Computed values

PBE+D3(BJ) predicts that a sheet of TiSSe [P6_3mc, hexagonal] (3 layers) (remark: doubtful) has an electron work function of 5.38 eV. GGA-PBEsol gives perovskite KMgF3 [Pm-3m] an orientationally averaged electronic relative permittivity ε_r,∞ of 2.097, a static refractive index n(0) averaged over directions of 1.448 and a refractive index difference n_e − n_o of 0.000. Experimentally, KMgF3 (Pm-3m) has an electronic permittivity of 1.85 (single crystal, infrared reflectivity at room temperature) and a refractive index of 1.404 (at 632.8 nm). GGA-PBEsol predicts that K5Sr2Sb3 [I4/mmm] has an electron effective mass m* of 0.16 mₑ. DFT-LDA predicts that a sheet of AlVSe2Te2 [Pm] (2 layers) has a D(E) averaged from about 0.2 eV below to about 0.2 eV above E_F of 0.530 states/eV per atom and a largest atomic spin magnetic moment of 0.634 Bohr magnetons.